Calculated properties

* SrCu2SiS4 (space group I-42m), bismuth-for-silicon substitution (BiSi), 1 in 4: r²SCAN computed widest gap near the Fermi level 1.467 eV, computed gap between filled and empty levels 0.000 eV [measured: undoped SrCu2SiS4 (trigonal): band gap = 3.04 eV]
* NaZr2VF11 (space group C2/m): HSE12 computed widest gap near the Fermi level 3.905 eV, computed gap between filled and empty levels 3.905 eV, largest spin moment on one atom 2.468 μB
* KLi2As (space group R-3m), germanium-for-arsenic substitution (GeAs), 1 in 16: r²SCAN computed widest gap near the Fermi level 0.663 eV, computed gap between filled and empty levels 0.000 eV
* antiperovskite Ca3SnO, arsenic-for-tin substitution (AsSn), 1 in 8: HSE computed widest gap near the Fermi level 0.218 eV, largest spin moment on one atom 0.015 μB
* Pt3SnSeS7 (space group Cm), neutral S vacancy (site 4 of 7), 24-atom cell: M08-HX computed widest gap near the Fermi level 2.062 eV, computed gap between filled and empty levels 2.062 eV
* BaNiO3 (barium nickelate) (space group P63mc): HSE computed widest gap near the Fermi level 3.223 eV, computed gap between filled and empty levels 3.223 eV
* triclinic CaGe2O5, carbon-for-oxygen substitution (CO) (site 4 of 5), 5% C: r²SCAN0 computed widest gap near the Fermi level 4.846 eV, computed gap between filled and empty levels 4.846 eV, net spin moment of the cell 2 μB, largest spin moment on one atom 1.091 μB
* MgCd2Hg2Te5 (space group Cm): HSE computed widest gap near the Fermi level 1.110 eV, computed gap between filled and empty levels 1.110 eV
* GeSe2 (germanium diselenide) (space group I-42d), magnesium-for-germanium substitution (MgGe), 1 in 16: GGA-PBEsol (remark: doubtful: the moment doesn't fit the electron count, so bands are partly filled on this k-mesh) computed widest gap near the Fermi level 1.099 eV, computed gap between filled and empty levels 0.000 eV [measured: undoped GeSe2 (amorphous): optical gap = 2.2 eV (optical absorption)]
* BaMgF4 (barium magnesium fluoride) (space group Cmcm), copper-for-magnesium substitution (CuMg), 1 in 4: HSE computed widest gap near the Fermi level 5.001 eV, computed gap between filled and empty levels 5.001 eV, net spin moment of the cell 1 μB, largest spin moment on one atom 0.842 μB [measured: undoped BaMgF4 (Cmc21): optical gap = 9.5 eV (absorption onset from transmission and excitation spectra)]
* CdZnTe2 (space group P-4m2), Mn substituting for Zn, 1 in 8: AM05 computed widest gap near the Fermi level 0.717 eV, computed gap between filled and empty levels 0.717 eV
* Mg2Co3CuO8 (space group R3m): GGA-PBEsol computed widest gap near the Fermi level 0.251 eV, computed gap between filled and empty levels 0.000 eV
* Ca4N2BrI (space group R-3m), oxygen-for-bromine substitution (OBr), 1 in 4: HSE (remark: doubtful) computed widest gap near the Fermi level 2.064 eV, net spin moment of the cell 1 μB, largest spin moment on one atom 0.535 μB
* Ga3Al5P4As4 (space group R3m), neutral aluminum-on-gallium antisite (AlGa) (next to 1 As and 3 P), 48-atom cell: HSE computed widest gap near the Fermi level 1.732 eV, computed gap between filled and empty levels 1.732 eV
* ZrMo2O8 (space group P-3m1), Pd substituting for Mo, 25% Pd: HSE06+D3 computed widest gap near the Fermi level 2.122 eV, computed gap between filled and empty levels 2.122 eV
* SrTl2SnCl6 (space group R3), cadmium-for-thallium substitution (CdTl) (site 2 of 2), 1 in 8: HSE computed widest gap near the Fermi level 2.145 eV, computed gap between filled and empty levels 1.241 eV, net spin moment of the cell 1 μB, largest spin moment on one atom 0.465 μB